Task: estimate the optB88-vdW result for Ga3ScO6 in Cm (at 4 GPa) (remark: doubtful).
Answer: mh* (harmonic average over directions) 4.052 m0

Task: estimate the r²SCAN result for ferroelectric LiTaO3 in R3c.
Answer: volume 10.6 Å3/atom
Experimentally, it has a volume of 10.56 Å³/atom (diffraction).

Task: estimate the SCAN result for a freestanding sheet of SnGeSSe (remark: doubtful).
Answer: E_vac − E_VBM 4.84 eV

Task: estimate the HSE03 result for a freestanding sheet of ZrSSe.
Answer: calculated Eg (direct) 1.862 eV

Task: estimate the vdW-DF-cx result for In4AlP5 in R3m (+2% uniaxial strain along [0001], other dimensions held).
Answer: electron band mass 0.08 m0

Task: estimate the PBE+U result for MnFe3P4O16 in Pm.
Answer: magnetization M 0.04 Bohr magnetons per atom

Task: estimate the MACE-MPA-0 (machine-learned potential) result for epsilon-iron monosilicide in P213.
Answer: volume 10.7 Å3/atom

Q: What does PBEsol give for Ga4NSb3 in P-4m2 (same cell size and shape as In4NSb3)?
A: The ⟨dNN⟩ is 2.604 Å and the mean first-shell distance at the Ga site is 2.627 Å.

Q: What does PBE give for hexagonal magnesium diboride?
A: The N(EF) is 0.236 states/eV per atom and the ⟨vF⟩ is 8.369 10⁵ m/s.

Q: What does PBE give for Co2PdPtCu4 in P4mm ((001) biaxial strain, ε = -0.75%)?
A: The volume is 12.7 Å3/atom.

Task: estimate the PBEsol result for In2GaAlO6 in R3 (uniaxial strain ∥ [1-100]: -1.5%).
Answer: mh* (harmonic average over directions) 1.620 m0, ΔE vs. the undeformed cell 2.061 meV atom⁻¹ and longitudinal stress in uniaxial tension (+) or compression (−) -3.974 GPa

Task: estimate the PBE result for CoWP in Pnma (at 6 GPa).
Answer: longest W bond length in the first coordination shell 3.073 Å and volumetric strain -2.078 %

Task: estimate the PBE+D3(BJ) result for stannic chloride (SnCl4) in P2/c.
Answer: electron band mass 0.76 m0

Q: What does PBE+U give for Na8Mn5O10 in Cm?
A: The volume is 14.3 Å3/atom.

Q: What does PBE+D3(BJ) give for BiPF10 in P-1?
A: The calculated Eg (direct) is 1.978 eV.

Task: estimate the PET-MAD-S 1.6 (machine-learned potential) result for YBCO (YBa2Cu3O7) (+2% uniaxial strain along [100], other dimensions held).
Answer: ΔE vs. the undeformed cell 3.928 meV atom⁻¹ and longitudinal stress in uniaxial tension (+) or compression (−) 4.585 GPa